[r2SCAN+U] ordered inverse spinel TiMn₂O₄: bulk elastic modulus = 156 GPa
[r2SCAN+rVV10] cubic BeCd₃Te₄ in #215: bulk elastic modulus = 46 GPa
[r2SCAN] orthorhombic Ir₂W in #63: bulk elastic modulus = 371 GPa
[r2SCAN+U] Zn2NiSeO6 in C2/c: bulk elastic modulus = 165 GPa
[r2SCAN] tetragonal Au₃Co₂Hf₃ in #123: bulk elastic modulus = 153 GPa
[r2SCAN+U] hexagonal Mo₃Mg₂O₈ in #186: bulk elastic modulus = 179 GPa
[r2SCAN+rVV10] orthorhombic Sn₂NaS₃ in #71: bulk elastic modulus = 58 GPa
[r2SCAN] hexagonal Nb₃CrS₆ in #182: bulk elastic modulus = 90 GPa
[r2SCAN+rVV10] trigonal TiYSbO₆ in #149: bulk elastic modulus = 165 GPa
[r2SCAN] A-Gd₂O₃: bulk elastic modulus = 145 GPa [observed: Gd2O3 (cubic C-type, Ia-3): bulk modulus = 134 GPa (pressure derivative fixed at 4)]
[r2SCAN] trigonal TaAl₇Ag₈O₁₆ in #164: bulk elastic modulus = 142 GPa
[r2SCAN+rVV10] rhombohedral Pt₂RbTe₃ in #166: bulk elastic modulus = 29 GPa
[r2SCAN+rVV10] tetragonal SnBeAg₂Se₄ in #82: bulk elastic modulus = 59 GPa
[r2SCAN] orthorhombic RuMnSr₃O₇ in #63: bulk elastic modulus = 131 GPa
[r2SCAN] cubic perovskite SrTaO3 in Pm-3m: bulk elastic modulus = 201 GPa
[r2SCAN+rVV10] scheelite-type VLuO₄ in #88: bulk elastic modulus = 171 GPa [observed: VLuO4 (I41/amd): bulk modulus = 147 GPa (powder, high-pressure X-ray diffraction in methanol-ethanol)]
[r2SCAN] tetragonal In₂CuAsS₂ in #119: bulk elastic modulus = 67 GPa
[r2SCAN] Ba24MnMo7O48 in P1: bulk elastic modulus = 94 GPa
[r2SCAN] monoclinic ordered Hf₁.₅Zr₀.₅N in #6: bulk elastic modulus = 194 GPa
[r2SCAN] cubic Rh₃SmC in #221: bulk elastic modulus = 208 GPa
[r2SCAN] tetragonal NiCo₈ in #139: bulk elastic modulus = 205 GPa
[r2SCAN] monoclinic ordered Hf₀.₅Ti₀.₅O₂ in #13, nonmagnetic calculation: bulk elastic modulus = 167 GPa [observed: Hf0.5Ti0.5O2 (columbite-type (alpha-PbO2), disordered cations, Pbcn): bulk modulus = 147 GPa (ceramic, 300 K, high-pressure x-ray diffraction)]
[r2SCAN+rVV10] TcGa31Sb8As24 in R3m: bulk elastic modulus = 69 GPa
[r2SCAN+rVV10] cristobalite SiO₂ in #92: bulk elastic modulus = 18 GPa [observed: bulk modulus = 11.5 GPa (α-cristobalite (cristobalite I))]